How well do first-principles methods describe C12H8Br2O (Ccc2)?

Volume. Calculations give 11.78 Å³/atom with r2SCAN+rVV10. Experiment gives 12.74 Å³/atom (293 K, diffraction).